DFT results

1. BaH<sub>2</sub>Si (No. 62): DFT (r2SCAN) volume 18.6 Å³/atom
2. La2Mn3O9 (Cmmm): DFT (r2SCAN) volume 11.5 Å³/atom
3. lead tetrafluoride (No. 139): DFT (PBE) volume 17.1 Å³/atom; vs experiment: volume 14.48 Å³/atom (diffraction)
4. palladium tetrafluoride (No. 109): DFT (r2SCAN) volume 12.6 Å³/atom; vs experiment: PdF4 (Fdd2): volume 12.57 Å³/atom (diffraction)
5. NaNdSe<sub>2</sub> (No. 164): r²SCAN+rVV10 volume 27.5 Å³/atom
6. PbSe (I4/m): DFT (PBE) volume 39.2 Å³/atom; vs experiment: PbSe (Fm-3m): volume 28.67 Å³/atom (298 K, diffraction)
7. Th2Mn12P7 (P-6): DFT (r2SCAN) volume 14.5 Å³/atom
8. BFe<sub>2</sub>Ni (No. 62): DFT (PBE) volume 9.7 Å³/atom
9. lithium thiophosphate (No. 121): r²SCAN+rVV10 volume 19.2 Å³/atom
10. B<sub>2</sub>MgMnO<sub>6</sub> (No. 148): r²SCAN+U volume 8.7 Å³/atom
11. Al<sub>2</sub>Mn<sub>2</sub>O<sub>7</sub> (No. 12): r²SCAN+U volume 10.0 Å³/atom
12. LiBaCa (P63/mmc): DFT (r2SCAN) volume 43.7 Å³/atom
13. Ca<sub>3</sub>Ge<sub>3</sub>La<sub>2</sub> (No. 63): DFT (r2SCAN) volume 29.1 Å³/atom
14. NbSeBr (P21/m): r²SCAN+rVV10 volume 23.6 Å³/atom
15. CaPt4B4 (P42/n): DFT (r2SCAN) volume 13.6 Å³/atom
16. Cl<sub>3</sub>GeLi (No. 173): rev-vdW-DF2 volume 23.2 Å³/atom